Simulation summary

Crystal & Space group & System & observed & Functional & Remark & Result \\
\hline
orthorhombic copper diselenide & - & - & volume 19.43 Å³/atom (diffraction) & PBEsol & - & volume 18.8 Å³ per atom \\
N2S3O & Cc, No. 9 & - & a = 7.617, b = 9.23, c = 7.05 Å (93 K, X-ray diffraction, on the paper's own axes) & r2SCAN+D3(BJ) & - & lattice constant a 7.630 Å; lattice constant b 9.074 Å; lattice constant c 7.116 Å; density 2.118 g/cm³; mean distance to the nearest neighbour 1.548 Å; β of the conventional cell 116.8 ° \\
Hf2VSe4Te2 & P3m1 & on the lattice of Hf2SnSe4Te2 & - & rVV10 & - & density of states within about 0.2 eV of the Fermi level 0.420 states/eV per atom; spin polarisation near the Fermi level 71.78 %; largest spin moment on one atom 1.492 μB \\
Pd4Ni & I4/mmm & -2% uniaxial strain along [110] & - & PBEsol & - & mean transverse strain 0.826 % \\
B1 cadmium oxide & - & -2.4% uniaxial strain along [001], other dimensions held & - & WC & - & density of states within about 0.2 eV of the Fermi level 0.178 states/eV per atom; mean Fermi velocity 2.315 10⁵ m/s \\
wurtz-stannite Cu2CdSiSe4 & - & +2% uniaxial strain along [100], other dimensions held & - & r²SCAN & without LO-TO splitting & highest zone-center phonon 402 cm⁻¹ \\
ZnInGaTe3S & P1, No. 1 & - & - & HSE06 & - & mean distance from S to its 3 nearest neighbours 2.409 Å \\
beryllium sulfide & P-3m1, No. 164 & -3% biaxial strain in the (0001) plane, other dimensions held & - & PBEsol+D3(BJ) & - & lowest optical phonon at the zone centre (negative if imaginary) 173.2 cm⁻¹ \\
Gd2La2ON3 & Pm, No. 6 & - & - & LDA+U & - & magnetic moment 1.76 μB per atom \\
SnPtS4 & P2/m, No. 10 & - & - & HSE03 & - & calculated band gap 0.34 eV \\
SrZn2Al2 & P4/mmm & - & - & PBEsol & - & bulk modulus 63 GPa \\
SnSi2 & I-4m2 & +1% biaxial strain in the (001) plane & - & LDA & - & volume 24.4 Å³ per atom \\
LaHf2CoIr & Cmcm, No. 63 & - & - & PBEsol & - & volume 20.5 Å³ per atom \\
YTlTe2 & R-3m, No. 166 & - & - & HISS & - & calculated smallest direct gap 2.277 eV \\
Cu2ZnBr4 & I-42m, No. 121 & - & - & vdW-DF-cx & - & bulk modulus 26 GPa \\
SrMgTe2 & R-3m, No. 166 & - & - & r²SCAN & - & electron effective mass 0.38 electron masses \\
AcZn2VN4 & I-42m, No. 121 & -1% uniaxial strain along [001] & - & r2SCAN+rVV10+SOC & - & calculated band gap 1.46 eV \\
CaMnSi2O6 & R-3 & -3% uniaxial strain along [11-20], other dimensions held & - & LDA & - & magnetic moment 0.50 μB per atom \\
V10InGa & C2/m, No. 12 & -2% biaxial strain in the (100) plane & - & PBEsol & without LO-TO splitting & highest zone-center phonon 335 cm⁻¹ \\
MnRuNiAl & F-43m, No. 216 & +1.5% uniaxial strain along [001] & - & r²SCAN & - & density 7.876 g/cm³; mean distance to the nearest neighbour 2.549 Å; shortest distance from Mn to its first shell of neighbours 2.549 Å; longest distance from Mn to its first shell of neighbours 2.549 Å; mean transverse strain -0.490 % \\
Al4TeSeS2 & R3m, No. 160 & - & - & evGW0@PBEsol & - & calculated band gap 1.37 eV \\
CsK2H2F & Immm, No. 71 & - & - & HSE06 & - & calculated band gap 4.25 eV \\
HfV2S4 & Imma, No. 74 & - & - & PBEsol & - & lowest optical phonon at the zone centre (negative if imaginary) -77.07 cm⁻¹ \\
BaAg2SiSe4 & I222, No. 23 & - & - & PBEsol & - & shear modulus (Hill average) 15.25 GPa; Young's modulus (Hill average) 40.72 GPa; highest zone-centre vibration of the computed cell 406.1 cm⁻¹; Poisson's ratio (Hill average) 0.335; longitudinal speed of sound in a polycrystal 3.275 km/s; transverse speed of sound in a polycrystal 1.632 km/s \\